DFT results

- MoS2, two-dimensional crystal: HSE06@PBE calculated Eg 2.33 eV
- SnZrS3Se (No. 156), [1-100] axis strained uniaxially by +0.75%: HSE06@PBE calculated Eg 1.18 eV
- Sn2Nb (No. 70), under uniaxial strain of +1% in the [010] direction, other dimensions fixed: PBE calculated Eg 0.00 eV; vs lab value: unstrained Sn2Nb (Fddd): band gap = 0 eV (a metal, no gap)
- Au3Ni5 (No. 139), under biaxial strain of -3% in the (110) plane: PBE calculated Eg 0.00 eV
- SnSi3 (No. 160): SCAN calculated Eg 0.34 eV
- Al3TiN4 (No. 221), in the TiGa3N4 lattice: PBEsol calculated Eg 0.00 eV
- In2TeS (No. 40), at 2 gigapascals: PBEsol calculated Eg 0.00 eV
- TaMg7 (No. 225): RPBE calculated Eg 0.00 eV
- NbTaAg2O6 (No. 83): HSE06@PBE calculated Eg 3.07 eV
- Al2BiScO6 (No. 146): mBJ calculated Eg 3.81 eV
- half-Heusler NiHfSi, under biaxial strain of -3% in the (001) plane: PBE0 calculated Eg 1.46 eV
- PtTiSi2 (No. 31), +1.5% (001) biaxial strain, out-of-plane dimension fixed: PBEsol calculated Eg 0.00 eV